Task: estimate the DFT-HSE06 result for cubic GaN.
Answer: calculated E_g^dir 2.856 eV
Measurements on GaN (F-43m) find a band gap of 3.3 eV (zincblende, 0 K).

Task: estimate the HSE06@PBE result for Ge2SSe (P21/m).
Answer: calculated E_g^dir 1.683 eV
As measured, Ge2SSe (alloy, Pnma) has a smallest direct gap of 1.38 eV (polarised absorption and photoreflectance).

Q: What does DFT-PBEsol give for rhombohedral ordered Mg₀.₂Zn₀.₈O (R3m, no. 160) (-1% equibiaxial strain in (101̄0))?
A: The calculated E_g^dir is 0.880 eV.
As measured, Mg0.2Zn0.8O (alloy, Fm-3m) has a smallest direct gap of 4.73 eV (film, abstract says band gap).

Task: estimate the optB88-vdW result for trigonal ordered Cd₀.₅Zn₀.₅Se (P3m1, no. 156).
Answer: calculated E_g^dir 0.618 eV
Experimentally, Cd0.5Zn0.5Se (alloy, F-43m) has a band gap of 2.1 eV (experimental value quoted from Adachi's 2009 compilation).

Q: What does WC give for Sn2HfSiO8 (P2) (on the lattice of Sn2GeSiO8)?
A: The calculated E_g^dir is 3.132 eV.

Task: estimate the r²SCANh result for low cristobalite (SiO₂).
Answer: calculated E_g^dir 7.149 eV
When SiO2 (P42/mnm) is measured, the optical gap is 8.75 eV (single crystal, 290 K, optical absorption threshold).

Q: What does GW (G0W0 from PBE) give for cubic BaSrFeH₆ (F4̄3m, no. 216)?
A: The calculated E_g^dir is 2.271 eV.

Q: What does B3LYP give for cubic LaBaAlTiO₆ (F4̄3m, no. 216)?
A: The calculated E_g^dir is 4.679 eV.

Task: estimate the rev-vdW-DF2 result for monoclinic SnGe₂N₄ (Pm, no. 6).
Answer: calculated E_g^dir 0.927 eV

Q: What does DFT-PBEsol give for LaLuCO (R3m) (+3% uniaxial strain along [0001])?
A: The calculated E_g^dir is 0.190 eV.

Task: estimate the PBE0@PBE result for tetragonal ordered Ge₀.₅Si₀.₅O₂ (I4̄, no. 82) (under uniaxial strain of -1% in the [100] direction).
Answer: calculated E_g^dir 7.371 eV

Task: estimate the DFT-PBEsol result for trigonal BiScO₃ (P3m1, no. 156) (in the unit cell of LuScO₃).
Answer: calculated E_g^dir 1.479 eV

Q: What does GW (G0W0 from PBE) give for zinc-blende AlSb (+1% equibiaxial strain in (001))?
A: The calculated E_g^dir is 2.004 eV.
Measurements on unstrained AlSb (F-43m) find a smallest direct gap of 2.3 eV.

Q: What does PBE0@PBE give for a 2D sheet of As₂Te₃ (under an in-plane biaxial strain of +1.6%)?
A: The calculated E_g^dir is 1.713 eV.

Q: What does GW (G0W0 from PBE) give for Ga3P2As (P3m1) (+4.5% shear strain between [11-20] and [0001])?
A: The calculated E_g^dir is 1.962 eV.

Task: estimate the HSE06@PBE result for trigonal LaLuO₃ (P3m1, no. 156) (+0.5% equibiaxial strain in (0001)).
Answer: calculated E_g^dir 6.015 eV
In experiments on unstrained LaLuO3 (perovskite, Pnma), the optical gap is 5.6 eV.